{"formula": "MoSi2-type Ti2Zn", "sg": "I4/mmm", "xc": "rev-vdW-DF2", "volume [Å³/atom]": 16.0}
{"formula": "zinc-blende carborundum", "measured": "volume = 10.35 Å³/atom (diffraction)", "xc": "rev-vdW-DF2", "volume [Å³/atom]": 10.4}
{"formula": "AlB2-type ZrB2", "sg": "P6/mmm", "measured": "volume = 10.18 Å³/atom (diffraction)", "xc": "rev-vdW-DF2", "volume [Å³/atom]": 10.2}
{"formula": "Sc3P", "sg": "#62", "xc": "rev-vdW-DF2", "volume [Å³/atom]": 20.2}
{"formula": "tantalum(V) chloride", "sg": "#12", "measured": "volume = 26.38 Å³/atom (193 K, diffraction)", "xc": "rev-vdW-DF2", "remark": "has imaginary modes", "volume [Å³/atom]": 26.8}
{"formula": "T1-pentamolybdenum trisilicide", "measured": "volume = 14.17 Å³/atom (diffraction)", "xc": "rev-vdW-DF2", "volume [Å³/atom]": 14.3}
{"formula": "epsilon-dititanium nitride", "measured": "volume = 12.37 Å³/atom (diffraction)", "xc": "rev-vdW-DF2", "volume [Å³/atom]": 12.2}
{"formula": "Ti3O", "sg": "P-31c", "measured": "volume = 13.72 Å³/atom (diffraction)", "xc": "rev-vdW-DF2", "volume [Å³/atom]": 13.4}
{"formula": "α-diboron trioxide", "sg": "#152", "measured": "volume = 9.05 Å³/atom (diffraction)", "xc": "rev-vdW-DF2", "remark": "has imaginary modes", "volume [Å³/atom]": 9.2}
{"formula": "V4Al23", "sg": "P63/mmc", "xc": "rev-vdW-DF2", "volume [Å³/atom]": 16.0}
{"formula": "tetragonal tungsten monoboride", "measured": "volume = 10.27 Å³/atom (diffraction)", "xc": "rev-vdW-DF2", "volume [Å³/atom]": 10.4}
{"formula": "γ-copper monobromide", "sg": "#216", "measured": "volume = 23.03 Å³/atom (diffraction)", "xc": "rev-vdW-DF2", "volume [Å³/atom]": 22.9}